Q: What does r²SCAN give for Ge3Si [P-4m2] (+1% uniaxial strain along [001])?
A: The calculated E$_{g}$ (direct) is 0.943 eV.

Q: What does GW (G0W0@PBE) give for rhombohedral NaInO$_{2}$ (sodium indate) [R$\bar{3}$m]?
A: The calculated E$_{g}$ (direct) is 1.821 eV.
In experiments on NaInO2 (rhombohedral delafossite, R-3m), the band gap is 3.9 eV (powder, diffuse reflectance spectroscopy).